Compound  Space group  Case  experiment  Theory  Remark  Result
Sr2SeCl2  No. 164  -  -  r2SCAN+rVV10  -  formation energy -2.68 eV per atom
Ba(OH)2·H2O  No. 44  -  -  r2SCAN+rVV10  -  magnetic moment 0.00 μB per atom
Sr2Ni2O5  No. 46  -  -  r2SCAN meta-GGA  -  volume 12.9 Å³ per atom
MnPtF6  No. 225  -  -  r2SCAN+U  -  largest atomic moment 4.12 μB; magnetisation 0.00 T; lead of parallel spins over the best other order -21 meV per magnetic atom
VTcI6  No. 146  -  -  r2SCAN+rVV10  -  density 5.48 g/cm³; cohesive energy 3.02 eV/atom
Sm6Mo5Te28  No. 8  -  -  r2SCAN meta-GGA  -  density 6.93 g/cm³; energy above competing phases 6 meV/atom; states at Fermi level 0.12 per eV per atom
La2CdS2I4  No. 166  -  -  r2SCAN meta-GGA  -  electronic permittivity by r2SCAN 4.79
Li2Pb2O5  No. 11  -  -  r2SCAN meta-GGA  -  density 7.04 g/cm³; energy above competing phases 43 meV/atom; cohesive energy 3.89 eV/atom
MgPt  P4/mmm  -  -  r2SCAN meta-GGA  -  volume 15.4 Å³ per atom
Mn5O8  No. 12  element: Mn  -  PBEsol+U+V (U and V by linear response)  -  largest moment of an atom by PBEsol+U+V 4.14 μB
Cs4MgSb2  No. 166  -  -  DFT (PBE)  -  volume 57.9 Å³ per atom
InGaCm2O6  No. 14  -  -  r2SCAN meta-GGA  -  density 10.26 g/cm³; energy above competing phases 27 meV/atom; cohesive energy 5.73 eV/atom
ThGaAl  No. 187  -  -  r2SCAN meta-GGA  -  density 8.01 g/cm³; energy above competing phases -27 meV/atom; cohesive energy 4.77 eV/atom; states at Fermi level 0.18 per eV per atom
BaCaCo2O5  P4mm  -  -  r2SCAN+U  -  density 5.57 g/cm³; states at Fermi level 0.31 per eV per atom
Cu3MnSe4  No. 215  -  -  r2SCAN+rVV10  -  volume 20.9 Å³ per atom
h-MgO  P63/mmc  -  MgO (rock salt, Fm-3m): band gap 7.7 eV  HSE06 hybrid DFT  -  computed least direct gap 5.08 eV
KLuP2S6  No. 149  -  -  a fit to the RPA's screening (on r2SCAN's bands)  -  inverse range of the screening 1.20 Å⁻¹
EuBi3O4Cl3  I4mm  -  -  r2SCAN+rVV10  -  bulk modulus 65 GPa
U2NiSb4  No. 115  -  -  DFT (PBE)  -  volume 24.3 Å³ per atom
Ce3Ga2B12  I4/mmm  -  -  r2SCAN meta-GGA  the magnetic order is undecided  largest atomic moment 0.94 μB; magnetisation 0.00 T; size of the spin polarisation at Fermi level 0.0 %; lead of parallel spins over the best other order -2 meV per magnetic atom
RbAuBr3  No. 139  -  -  r2SCAN meta-GGA  -  magnetic moment 0.00 μB per atom
Mn6GaAlC2  P4/mmm  -  -  r2SCAN meta-GGA  -  largest atomic moment 2.96 μB; magnetisation 0.00 T; size of the spin polarisation at Fermi level 0.0 %; lead of parallel spins over the best other order -49 meV per magnetic atom
AgAsO3  No. 2  -  AgAsO3 (Pca21): volume 13.57 Å³/atom (diffraction)  DFT (PBEsol)  -  volume 12.1 Å³ per atom
α-Rb2Te  Pnma  -  -  r2SCAN+rVV10  -  magnetic moment 0.00 μB per atom
Th2Pt5In4  No. 139  -  -  r2SCAN meta-GGA  -  magnetic moment 0.00 μB per atom
BaCuSn3  No. 107  -  -  DFT (PBE)  -  volume 27.6 Å³ per atom
CaMg5Te2O12  No. 1  -  -  HSE06 hybrid DFT  -  computed least direct gap 5.12 eV
La2MnAs2Se  Pmmn  -  -  r2SCAN meta-GGA  -  largest atomic moment 4.01 μB; magnetisation 0.00 T; lead of parallel spins over the best other order -361 meV per magnetic atom
FeTiNbO6  No. 33  -  -  r2SCAN+U  -  volume 11.9 Å³ per atom
YHfPt2In  No. 136  -  -  r2SCAN meta-GGA  -  volume 20.3 Å³ per atom
LiBaVS4  I-4  -  -  DFT (PBE)  -  computed least direct gap 1.07 eV
BaNiTiSeS2  Cmcm  -  -  r2SCAN meta-GGA  -  volume 20.7 Å³ per atom